crystal  space group  case  functional  remark  volume [Å³/atom]  measured
Ce$_{5}$P$_{4}$S  Immm, orthorhombic  -  HSE06  doubtful  26.1  -
Ag$_{2}$HfSSe$_{2}$  C2/m, monoclinic  -  OFR2  -  22.4  -
LaScO$_{2}$Se  Cmcm, orthorhombic  +3.6% uniaxial strain along [100]  PBEsol  -  17.8  -
Cr$_{2}$Ru$_{3}$Ga  P4/mmm, tetragonal  -  PBEsol  -  12.9  -
TaV$_{5}$Rh$_{2}$  P$\bar{4}$m2, tetragonal  +2% biaxial strain in the (001) plane  SCAN  -  14.2  -
Pb$_{5}$Se$_{7}$  C2/m, monoclinic  -  PBEsol  -  27.9  -
Co3IrGe4  C2/m  -  r2SCAN+rVV10  -  13.6  -
Sb$_{2}$In$_{2}$Se$_{3}$Te$_{3}$  R3m, rhombohedral  -  MACE-MPA-0+D3(BJ) (machine-learned potential)  -  28.2  -
full-Heusler Co$_{2}$FeAl  -  +2.4% biaxial strain in the (110) plane  r2SCAN  -  11.7  -
Al$_{6}$PSb$_{5}$  Pmmm, orthorhombic  at 3 GPa  r2SCAN  -  20.0  -
CoNi$_{3}$Si$_{4}$  Pmc2$_{1}$, orthorhombic  -1.5% biaxial strain in the (001) plane  SevenNet-l3i5 (machine-learned potential)  -  11.9  -
Ga$_{4}$AlBAs$_{6}$  P3m1, trigonal  +1% biaxial strain in the (11-20) plane  HSE06  -  21.6  -
B4As3N  P-43m  -  GFN1-xTB (tight binding)  -  11.3  -
NiAs-type zirconium monotelluride  -  -  LDA  -  22.5  volume 22.75 Å³/atom (diffraction)
Fe$_{2}$Cr$_{3}$Se$_{8}$  R3m, rhombohedral  -  optB88-vdW  -  21.4  -
LuHf$_{2}$NbO$_{8}$  I$\bar{4}$m2, tetragonal  -  r2SCAN  -  13.3  -